Crystal  Space group  System  Method  Remark  Result  lab value
Pb3SnSe4  -  freestanding sheet  DFT-PBE  doubtful  electron affinity 3.23 eV  -
MoWS2Se2  Pm, #6  -  r²SCAN+D3(BJ)  -  calculated band gap 0.99 eV  MoWS2Se2 (alloy, P63/mmc): optical gap 1.74 eV (nanostructure, UV-Vis absorbance)